## Zn₂GaAl₃O₈ in Cm
PBE results
a-axis length: 17.35 Å
b lattice parameter: 3.118 Å
lattice parameter c: 5.401 Å
mass per unit volume: 4.678 g/cc
average nearest-neighbor distance: 1.923 Å
interaxial angle β in the conventional cell: 95.95 deg

## RuPtInSb in Cm, under biaxial strain of -1.2% in the (001) plane
r2SCAN results
a-axis length: 12.80 Å
b lattice parameter: 4.227 Å
lattice parameter c: 5.653 Å
mass per unit volume: 11.62 g/cc
average nearest-neighbor distance: 2.671 Å
shortest In–X distance (X in the first shell): 2.651 Å

## HgZn₂S₂Se in P3m1
PBEsol results
a-axis length: 3.969 Å
lattice parameter c: 9.804 Å
mass per unit volume: 5.892 g/cc
average nearest-neighbor distance: 2.388 Å

## Sr₂BiNbO₆ in P4/mmm
PBE results
a-axis length: 4.274 Å
lattice parameter c: 8.501 Å
mass per unit volume: 6.128 g/cc
average nearest-neighbor distance: 2.242 Å

## Cd2SeTe in P-4m2
PBEsol results
a-axis length: 4.458 Å
lattice parameter c: 6.268 Å
mass per unit volume: 5.750 g/cc
average nearest-neighbor distance: 2.695 Å
shortest Se–X distance (X in the first shell): 2.664 Å
maximum first-shell Se–neighbour separation r_max: 2.664 Å

## Ge₂SeTe in R3̄m
PBEsol results
a-axis length: 4.054 Å
lattice parameter c: 19.79 Å
mass per unit volume: 6.223 g/cc
average nearest-neighbor distance: 2.833 Å

## beta-zirconium nitride chloride
r²SCAN+D3(BJ) results
a-axis length: 3.604 Å
lattice parameter c: 27.56 Å
mass per unit volume: 4.521 g/cc
average nearest-neighbor distance: 2.336 Å
shortest N–X distance (X in the first shell): 2.130 Å
maximum first-shell N–neighbour separation r_max: 2.167 Å
experimental value: a = 3.605, c = 27.672 Å (single crystal, single-crystal X-ray diffraction)

## FeNiHf2O6 in R3, +1.5% biaxial strain in the (0001) plane
PBEsol results
a-axis length: 5.385 Å
lattice parameter c: 13.61 Å
mass per unit volume: 8.274 g/cc
average nearest-neighbor distance: 2.049 Å
shortest Ni–X distance (X in the first shell): 2.128 Å
maximum first-shell Ni–neighbour separation r_max: 2.140 Å

## Hf2Zr2Si3Ge in Pm, +2.4% biaxial strain in the (001) plane
PBEsol results
a-axis length: 5.400 Å
b lattice parameter: 3.836 Å
lattice parameter c: 7.334 Å
mass per unit volume: 8.183 g/cc
average nearest-neighbor distance: 2.617 Å
shortest Zr–X distance (X in the first shell): 2.715 Å

## sodium thiophosphate in P4̄2₁c, pressurized to 3 GPa
LDA results
a-axis length: 6.592 Å
lattice parameter c: 6.686 Å
mass per unit volume: 2.608 g/cc
average nearest-neighbor distance: 2.295 Å
shortest Na–X distance (X in the first shell): 2.688 Å
maximum first-shell Na–neighbour separation r_max: 2.904 Å
experimental value: Na3PS4 (cubic, I-43m) at ambient pressure: density = 2.2 g/cm³ (approximate value); Na3PS4 (tetragonal, P-421c) at ambient pressure: a = 6.952, c = 7.076 Å

## Sn₂ZnO₃ in P4mm
rev-vdW-DF2 results
a-axis length: 3.873 Å
lattice parameter c: 14.04 Å
mass per unit volume: 5.529 g/cc
average nearest-neighbor distance: 2.128 Å

## TaMo₃S₅Se₃ in P3m1, under biaxial strain of +3% in the (0001) plane
r²SCAN+D3(BJ) results
a-axis length: 3.356 Å
lattice parameter c: 24.81 Å
mass per unit volume: 5.942 g/cc
average nearest-neighbor distance: 2.485 Å
shortest S–X distance (X in the first shell): 2.438 Å
maximum first-shell S–neighbour separation r_max: 2.480 Å

## beta-lithium aluminide
PBEsol results
a-axis length: 6.321 Å
mass per unit volume: 1.785 g/cc
average nearest-neighbor distance: 2.737 Å
experimental value: a = 6.33 Å (NaTl type, measured at 300 K, corrected to 10 K for thermal expansion), density = 1.725 g/cm³ (δ, cubic)

## MnNiP in P6̄2m
LDA results
a-axis length: 5.722 Å
lattice parameter c: 3.372 Å
mass per unit volume: 7.533 g/cc
average nearest-neighbor distance: 2.213 Å
shortest Mn–X distance (X in the first shell): 2.292 Å
maximum first-shell Mn–neighbour separation r_max: 2.624 Å

## fluorite cadmium fluoride in Fm3̄m, pressurized to 3 GPa
r2SCAN results
a-axis length: 5.360 Å
mass per unit volume: 6.489 g/cc
average nearest-neighbor distance: 2.321 Å
shortest Cd–X distance (X in the first shell): 2.321 Å
maximum first-shell Cd–neighbour separation r_max: 2.321 Å
volumetric strain: -2.426 %
experimental value: CdF2 (CaF2 type, Fm-3m) at ambient pressure: a = 5.398 Å (powder, 303 K, X-ray diffraction); CdF2 (Fm-3m) at ambient pressure: density = 6.382 g/cm³ (293 K)

## B11 TiAg in P4/nmm
r2SCAN results
a-axis length: 2.901 Å
lattice parameter c: 8.161 Å
mass per unit volume: 7.533 g/cc
average nearest-neighbor distance: 2.847 Å
experimental value: a = 4.11 Å (tP4)